{"compound": "Zn3Cd2MgO6", "space_group": "#21", "system": "+3% shear strain between [100] and [010]", "method": "DFT (PBE)", "calculated energy band gap [eV]": 0.53}
{"compound": "α-quartz SiO2", "space_group": "P3121", "system": "-1.5% biaxial strain in the (0001) plane", "method": "PET-OMat-S (machine-learned potential)", "strain energy per atom [meV atom⁻¹]": 1.823, "half-trace of the in-plane stress tensor (compression negative) [GPa]": -1.490}
{"compound": "Au4Y3", "space_group": "#148", "method": "r2SCAN meta-GGA", "electronic density of states near the Fermi level (within about 0.4 eV) [states/eV per atom]": 0.568}
{"compound": "Sc2InAlN4", "space_group": "Cm", "method": "RPBE", "remark": "doubtful: it includes the strain energy of another functional's geometry", "ΔHf [eV/atom]": -0.90}
{"compound": "ZrSi2O6", "space_group": "C222", "method": "DFT-LDA", "calculated lowest direct band-gap energy E_dir [eV]": 5.014}
{"compound": "Al3CoWTi", "space_group": "#38", "method": "DFT (PBE)", "calculated energy band gap [eV]": 0.00}
{"compound": "Co2SmC2", "space_group": "#70", "method": "DFT (PBE)", "mean atomic volume [Å^3/atom]": 11.6}
{"compound": "Ba2SrTi3O9", "space_group": "Cmmm", "system": "at 5 GPa", "method": "PW91", "mean atomic volume [Å^3/atom]": 12.4}
{"compound": "cobalt distannide", "space_group": "#140", "method": "DFT (PBEsol)", "electronic density of states near the Fermi level (within about 0.2 eV) [states/eV per atom]": 0.487}
{"compound": "ordered In0.5Al0.5As0.5Sb0.5", "space_group": "#115", "method": "HSE06 hybrid DFT", "calculated lowest direct band-gap energy E_dir [eV]": 0.806}
{"compound": "GaAlO3", "space_group": "#161", "method": "WC", "CBM effective mass [m₀]": 0.34}
{"compound": "TaNbO4", "space_group": "Cmmm", "method": "LAK", "electronic density of states near the Fermi level (within about 0.2 eV) [states/eV per atom]": 0.440}
{"compound": "ZrSi3O8", "space_group": "#5", "method": "r2SCAN meta-GGA", "remark": "doubtful: it includes the strain energy of another functional's geometry", "ΔHf [eV/atom]": -3.12}
{"compound": "CuSr2O2I2", "space_group": "#139", "system": "-1.6% uniaxial strain along [110]", "method": "DFT-LDA", "remark": "doubtful", "electronic density of states near the Fermi level (within about 0.2 eV) [states/eV per atom]": 0.193}
{"compound": "tetragonal PTO", "space_group": "#99", "system": "+1.5% uniaxial strain along [110], other dimensions held", "method": "DFT (PBE)", "softest optical mode frequency at q = 0 (negative if unstable) [cm^-1]": 90.42, "ε∞ (isotropic average)": 6.076, "polarization-averaged long-wavelength refractive index": 2.465, "expt.": "unstrained PbTiO3 (P4mm): electronic permittivity 7 (300 K), refractive index 2.668 (ceramic, at 633 nm)"}
{"compound": "RuNiSi4", "space_group": "P4/mmm", "system": "+1.5% biaxial strain in the (110) plane", "method": "DFT (PBE)", "electronic density of states near the Fermi level (within about 0.2 eV) [states/eV per atom]": 0.351, "strain energy per atom [meV atom⁻¹]": 3.206, "half-trace of the in-plane stress tensor (compression negative) [GPa]": 2.376}
{"compound": "cubic STO", "system": "+0.75% uniaxial strain along [111]", "method": "rigid-ion Morse (force field)", "mean atomic volume [Å^3/atom]": 12.1, "expt.": "unstrained SrTiO3 (Pm-3m): volume 11.91 Å³/atom (diffraction)"}
{"compound": "Ni3Cu3Sn2", "space_group": "Pm", "system": "-1% uniaxial strain along [100]", "method": "MACE-MPA-0 (machine-learned potential)", "strain energy per atom [meV atom⁻¹]": 0.425, "uniaxial normal stress (compression negative) [GPa]": -1.013}
{"compound": "Hg2Pb3Se5", "space_group": "#12", "method": "DFT (PBEsol)", "ΔHf [eV/atom]": -0.34}
{"compound": "NbBiC2", "space_group": "#186", "method": "WC", "calculated energy band gap [eV]": 0.45}
{"compound": "Cd3BN3", "space_group": "P4/mmm", "method": "rVV10", "ΔHf [eV/atom]": 0.12}
{"compound": "HgKAs", "space_group": "#194", "method": "WC", "remark": "doubtful: it includes the strain energy of another functional's geometry", "ΔHf [eV/atom]": -0.45}
{"compound": "Ni2LaGe2", "space_group": "#139", "system": "at 8 GPa", "method": "DFT (PBE)", "electronic density of states near the Fermi level (within about 0.2 eV) [states/eV per atom]": 0.742}
{"compound": "ordered Ta1.5Nb0.5O5", "space_group": "#8", "system": "-0.75% biaxial strain in the (100) plane", "method": "RPBE", "remark": "doubtful", "CBM effective mass [m₀]": 0.56}